Crystal; Symmetry; Case; Theory; Remark; Result; expt.
BaRu₂Ga₉; No. 191; -; DFT (r2SCAN); -; formation energy -0.4 eV per atom; -
BaTiSb₂(110) surface; No. 122; -; RPBE; relaxed again to a c axis 11% longer than its try's; adsorption energy of CO by RPBE -1.09 eV; -
NaInSi₂O₆ clinopyroxene; -; -; hybrid DFT (HSE06); -; net magnetic moment 0.0 μB per atom; -
SrSnF₆(112̄0) surface; No. 163; against: CdTe; r2SCAN+rVV10; about 0.5 eV less on a face of like energy; "semilocal ionisation energy 10.59 eV; semilocal electron affinity 4.29 eV"; -
Sn₂GeS₃; No. 62; -; r2SCAN+rVV10; -; net magnetic moment 0.0 μB per atom; -
YCI; No. 12; -; r2SCAN+rVV10; -; volume 25 Å³ per atom; volume 24.03 Å³/atom (diffraction)
KNiPO₄; No. 33; -; r2SCAN+U; -; volume 14 Å³ per atom; volume 14.12 Å³/atom (diffraction)
LiScRh4Ga2; R-3m; (01-15) surface; DFT (r2SCAN); -; surface energy 1.9 J/m²; -
MgBe10C4N2; P-4m2; -; DFT (r2SCAN); -; "shear modulus 179 GPa; Young's modulus 410 GPa"; -
Ti4Al2Po; P4/nmm; -; DFT (r2SCAN); -; volume 18 Å³ per atom; -
CaCoB2; Pnma; (011) surface; DFT (r2SCAN); -; work function 1.7 eV; -
HgCrO₄; No. 141; -; r2SCAN+U; -; net magnetic moment 0.0 μB per atom; -
CNS₂F₅(011̄) surface; No. 2; -; r2SCAN+rVV10; -; surface energy 0.1 J/m²; -
RhPtB₂; No. 12; -; DFT (r2SCAN); -; net magnetic moment 0.0 μB per atom; -
AgAl₄O₇; No. 12; compare: mixture; DFT (PBEsol); -; "volume in PBEsol 10.42 Å³ per atom; formation energy in PBEsol -2.528 eV per atom"; -
Na₂Sn₃O₇; No. 2; -; DFT (r2SCAN); -; bulk modulus 73 GPa; -
Rb₂SnF₄; No. 62; -; DFT (r2SCAN); -; net magnetic moment 0.0 μB per atom; -
Lu₂YSiC; No. 63; -; DFT (PBEsol); the magnetic order is undecided; "largest atomic moment 0.09 μB; magnetisation 0.08 T; size of the spin polarisation at Fermi level 13 %"; -
Al₃Cr₄TiO₁₂; No. 146; -; DFT (r2SCAN); -; volume 9 Å³ per atom; -
CsGaSe₂; No. 119; -; DFT (r2SCAN); -; formation energy -1.1 eV per atom; -
SrSc7In7HfF48; P1; -; r2SCAN0; -; net magnetic moment 0.0 μB per atom; -
Pr11Bi2V6O28(AsO4)5; C2; -; DFT (r2SCAN); -; "density 5.29 g/cm³; energy above competing phases 27 meV/atom"; -
NiGa2O4; P4122; -; r2SCANh; -; "calculated least direct gap 3.34 eV; calculated band gap with spin-orbit coupling 3.30 eV; density 6.23 g/cm³; energy above competing phases -46 meV/atom"; NiGa2O4 (alloy, Fd-3m): band gap 3.8 eV (film, spectroscopic ellipsometry)
Ca3Th3F16; P321; -; r2SCAN+rVV10; -; volume 13 Å³ per atom; -
SrO₂; No. 139; -; hybrid DFT (HSE06); -; calculated least direct gap 4.68 eV; -
KLi2Pt6Al12; R-3m; -; DFT (r2SCAN); -; "density 6.88 g/cm³; energy above competing phases 15 meV/atom; cohesive energy 4.75 eV/atom; states at Fermi level 0.32 per eV per atom"; -
L12 Pt₃Pb; No. 221; -; DFT (r2SCAN); -; "shear modulus 47 GPa; Young's modulus 130 GPa"; -
CuAu-ordered CuGaS2; P-4m2; (113) surface; r2SCAN+rVV10; -; surface energy 0.8 J/m²; -
ScFeRh₂(110) surface; No. 225; -; DFT (r2SCAN); -; work function 4.2 eV; -
Mn₂FeCo₃Si₂; No. 160; -; DFT (r2SCAN); -; "largest atomic moment 3.09 μB; magnetisation 1.19 T; size of the spin polarisation at Fermi level 100 %; lead of parallel spins over the best other order -75 meV per magnetic atom"; -
Ga₂GeO₅; No. 55; -; hybrid DFT (HSE06); -; volume 12 Å³ per atom; -
NaCo₇F₁₆; No. 97; -; r2SCAN+U; -; formation energy -2.3 eV per atom; -